Calculated properties

crystal; symmetry; system; functional; remark; total (electronic + ionic) dielectric constant; experiment
AgCd₂InS₄; No. 121; (001) in-plane biaxial strain of -1.5%; DFT (PBEsol); doubtful; 10.7; -
La₂O₂ClBr; No. 99; -; DFT (PBEsol); -; 15.5; -
gallium monosulfide; No. 58; +2% strain applied along the [100] axis; r²SCAN+D4; -; 10.1; unstrained GaS (P63/mmc): static permittivity = 8.63 (average over crystal directions)
Be₃Zn₃S₅Se; No. 156; (0001) plane strained biaxially by +2%, remaining dimensions unchanged; DFT (PBEsol); -; 8.8; -